DFT results

| Formula | Symmetry | Case | Method | Average volume per atom [Å3/atom] | experiment |
|---|---|---|---|---|---|
| zinc-blende AlP | F-43m | - | DFT (r2SCAN) | 20.6 | - |
| CuAuZn₂Ge₂ (copper gold zinc germanide) | R3m | - | PET-OMat-S (machine-learned potential) | 17.8 | - |
| WC-type CrC | P-6m2 | -3% biaxial strain in the (0001) plane | DFT-PBE | 7.9 | - |
| intermetallic W₂PtAl₅ | P4/mmm | - | DFT-PBEsol | 15.0 | - |
| 2H-SiC | P63mc | +1.6% biaxial strain in the (10-10) plane | Tersoff (force field) | 10.0 | unstrained SiC (P63mc): volume = 10.34 Å³/atom (diffraction) |
| Bi2IrCoO6 | P4mm | - | DFT-PBE | 13.3 | - |
| rutile VO₂ | P4₂/mnm | -0.5% biaxial strain in the (001) plane | PET-OMAD-S (machine-learned potential) | 9.4 | unstrained VO2 (P42/mnm): volume = 9.77 Å³/atom (diffraction) |
| TaWS₂Se₂ | P3m1 | - | PBE+D3(BJ) | 19.3 | - |